DFT results

Task: estimate the HSE06 result for MgCdSeS (P3m1, No. 156).
Answer: cell volume per atom 26 Å³ per atom

Q: What does r2SCAN+rVV10 give for Pb2WO5 (C2/m)?
A: The cell volume per atom is 17 Å³ per atom.

Q: What does r2SCAN give for Pb16MgZn3Ti4Nb8O48 (Cm, No. 8)?
A: The cell volume per atom is 14 Å³ per atom.

Task: estimate the r2SCANh result for Ca2GaPbN (P21/m, No. 11).
Answer: cell volume per atom 22 Å³ per atom

Task: estimate the HSE06 result for Na2TeO4 (Pbcn).
Answer: cell volume per atom 13 Å³ per atom
When Na2TeO4 (Pbcn) is measured, the volume is 13.22 Å³/atom (diffraction).

Task: estimate the r2SCAN+rVV10 result for 2H-lanthanum(II) bromide.
Answer: cell volume per atom 34 Å³ per atom
As measured, it has a volume of 33.71 Å³/atom (diffraction).

Task: estimate the r2SCAN result for Rh3InSnSe2 (R-3m, No. 166).
Answer: cell volume per atom 19 Å³ per atom

Task: estimate the r2SCAN result for ScSbSe (P4/nmm).
Answer: cell volume per atom 24 Å³ per atom